At the DFT-r2SCAN level, SnNiTh (F-43m, No. 216) (temperature: 300) shows a lattice thermal conductivity in its best direction at 300 K by the Boltzmann equation in r2SCAN of 6.58 W/(m K), a mean lattice thermal conductivity with one isotope of each element at 300 K by the Boltzmann equation in r2SCAN of 6.68 W/(m K), a share of the heat-carrying phonons' scattering that is by four-phonon collisions at 300 K by the Boltzmann equation in r2SCAN of 7.0 %, a free path beyond which half of the heat is carried at 300 K by the Boltzmann equation in r2SCAN of 28.9 nm, a lattice thermal conductivity along a at 300 K by the Boltzmann equation in r2SCAN of 6.58 W/(m K) and a lattice thermal conductivity along b at 300 K by the Boltzmann equation in r2SCAN of 6.58 W/(m K).

According to DFT-HSE06, Zr6TeS17 (Pm, No. 6) (carriers: holes) has a hole mass in HSE06, in the lightest direction of 0.12 mₑ, an assured density-of-states mass of the holes in HSE06 of 1.34 mₑ, a complexity factor of the holes in HSE06 of 7.4, an assured complexity factor of the holes in HSE06 of 7.4 and a least vertical distance from the holes' band to the next, near its edge, in HSE06 of 0.91 eV.

At the DFT-HSE06 level, TlAgMn3Te4 (Ima2) shows a computed band gap of 1.89 eV.

At the a learned potential, on a structure that the potential relaxed and DFT didn't level, RhPd3O7 (P-1, No. 2) shows a volume by a learned potential, on a structure that it relaxed and DFT didn't of 10.67 Å³ per atom, a formation energy by a learned potential, on a structure that it relaxed and DFT didn't of -0.440 eV per atom and an energy above rivals by a learned potential, on a structure that it relaxed and DFT didn't of 123 meV per atom.

At the DFT-HSE06 level, NbZnMgLaN4 (P1, No. 1) shows a computed least direct gap of 3.44 eV and a computed band gap with spin-orbit coupling of 2.98 eV.

At the Boltzmann equation in r2SCAN+U level, VMg4O5 (R-3m, No. 166) (temperature: 300) (remark: without scattering by spins) shows a mean lattice thermal conductivity in r2SCAN+U at 300 K of 27.3 W/(m K), a lattice thermal conductivity in its worst direction at 300 K by the Boltzmann equation in r2SCAN+U of 19.20 W/(m K) and a ratio of the best direction's lattice thermal conductivity to the worst's at 300 K by the Boltzmann equation in r2SCAN+U of 1.63.

According to r2SCAN+rVV10, Cs3Rb6Tl3Re12Te29Se (R3) has a lattice thermal conductivity along c at 300 K by the Boltzmann equation in r2SCAN of 0.18 W/(m K), a free path beyond which half of the heat is carried at 300 K by the Boltzmann equation in r2SCAN of 23.9 nm and a share of the heat-carrying phonons' scattering that is by four-phonon collisions at 300 K by the Boltzmann equation in r2SCAN of 16.0 %.

According to DFT-HSE06, ScCuPbS3 (Cmcm, No. 63) has a computed least direct gap of 2.36 eV.

At the DFT-r2SCAN level, AlAg4Ba (P-6m2, No. 187) shows a bulk modulus of 64 GPa.

According to r2SCAN+rVV10, RbTiO(NO3)3 (P21) has a bulk modulus of 21 GPa.

According to DFT-r2SCAN, half-Heusler LuPdSb (F-43m) has a formation energy of -1.17 eV/atom.

Measurements on Ca2BN2Cl (Pnma) find a volume of 16.94 Å³/atom (diffraction). At the DFT-r2SCAN level, Ca2BN2Cl (R-3m, No. 166) shows a volume of 17.6 Å³/atom.

At the DFT-HSE06 level, AlBeZnAgSe4 (I-4, No. 82) shows a volume of 22.1 Å³/atom.

According to r2SCAN+rVV10, NdAsSe (Imm2, No. 44) (remark: 4f moments left out) has a magnetic moment of 0.00 μB/atom.

According to DFT-r2SCAN, a (100)-oriented surface of Ir3AuO8 (Cmmm, No. 65) has a work function of 6.55 eV.

According to Boltzmann equation in r2SCAN+U, CuBO2 (I-42d, No. 122) (temperature: 300) has a mean lattice thermal conductivity at 300 K by the Boltzmann equation in r2SCAN+U of 10.20 W/(m K), a lattice thermal conductivity in r2SCAN+U at 300 K in the worst direction of 9.90 W/(m K), a ratio of the best direction's lattice thermal conductivity to the worst's at 300 K by the Boltzmann equation in r2SCAN+U of 1.09, a mean width of the phonons, as a share of their frequency, at 300 K by the Boltzmann equation in r2SCAN+U of 2.66 % and a share of the lattice thermal conductivity that is tunnelling between modes at 300 K by the Boltzmann equation in r2SCAN+U of 5.09 %.

In the lab, K3SbSe3 (P213) shows a volume of 33.51 Å³/atom (diffraction). According to r2SCAN+rVV10, K3SbSe3 (P2_13, No. 198) has a volume of 32.7 Å³/atom.

According to r2SCANh, TaLiSF4 (P4/nmm, No. 129) has a magnetic moment of 0.00 μB/atom.

At the r2SCAN+rVV10 level, HfBi2O4S (Pc, No. 7) shows a formation energy of -2.11 eV/atom.

According to r2SCAN+rVV10, the (010) surface of In4AlN5 (Cmc21) has an ionization potential of 5.36 eV.

At the vdW-DF-cx level, GeSeS (Pnna, No. 52) shows a magnetic moment of 0.00 μB/atom.

According to DFT-r2SCAN, a (210)-oriented surface of strontium aluminum niobate (Fm-3m, No. 225) has a surface energy of 1.50 J/m2.

At the DFT-r2SCAN level, Zr7Sr2O16 (R-3, No. 148) shows a magnetic moment of 0.00 μB/atom.

According to Boltzmann equation in the hybrid HSE06, V2O3F (Cmcm, No. 63) has a share of the lattice thermal conductivity that is tunnelling between modes at 300 K by the Boltzmann equation in HSE06 of 3.54 % and a mean width of the phonons, as a share of their frequency, in HSE06 at 300 K of 1.0 %.

According to r2SCAN+rVV10, InCd6Sb4I3 (R3, No. 146) has a formation energy of -0.27 eV/atom.

According to DFT-HSE06, Cd3Hg3RbGeAs3S12 (R3, No. 146) has a computed least direct gap of 2.77 eV.

At the DFT-r2SCAN level, YVO4 (I41/amd) shows a formation energy of -3.29 eV/atom.

Experiment gives CdS (greenockite, P63mc) a thermal conductivity of 14 W/(m K) (in the basal plane). At the DFT-r2SCAN level, zinc-blende cadmium sulphide (F-43m, No. 216) (temperature: 300) shows a lattice thermal conductivity in its best direction at 300 K by the Boltzmann equation in r2SCAN of 15.02 W/(m K), a mean lattice thermal conductivity with one isotope of each element at 300 K by the Boltzmann equation in r2SCAN of 15.84 W/(m K), a share of the heat-carrying phonons' scattering that is by four-phonon collisions in r2SCAN at 300 K of 33 %, a free path beyond which half of the heat is carried at 300 K by the Boltzmann equation in r2SCAN of 162.3 nm, a lattice thermal conductivity along a at 300 K by the Boltzmann equation in r2SCAN of 15.02 W/(m K) and a lattice thermal conductivity along b at 300 K by the Boltzmann equation in r2SCAN of 15.02 W/(m K).

According to the Boltzmann equation for a metal (on r2SCAN's electron-phonon coupling, with PBEsol's spin-orbit correction), Zn3Au3Cs2 (R-3m, No. 166) (spin-orbit: if heavy) has a phonon-limited resistivity at 300 K in r2SCAN, with any correction for spin-orbit coupling of 36.17 μΩ cm, a phonon-limited resistivity at 300 K along the best direction of 24.78 μΩ cm, a ratio of the highest to the lowest resistivity by direction of 17.97, a mean free path of electrons at 300 K in r2SCAN, with any correction for spin-orbit coupling of 7.9 nm, a Drude lifetime of the electrons at 300 K in r2SCAN, with any correction for spin-orbit coupling of 8.6 fs and a resistivity at 300 K of a square wire 8 nm wide in r2SCAN, with any correction for spin-orbit coupling of 40.0 μΩ cm.

At the DFT-PBEsol level, ZrSc2BC3 (P4/mmm, No. 123) shows a bulk modulus of 177 GPa.

According to r2SCANh, TaTiLaO6 (P312, No. 149) (remark: without LO-TO splitting) has a highest zone-center phonon of 770 cm-1.

At the r2SCAN+rVV10 level, YBaLiSe3 (Cmcm, No. 63) shows a density of 4.97 g/cm³, an energy above competing phases of -25 meV/atom and a cohesive energy of 4.85 eV/atom.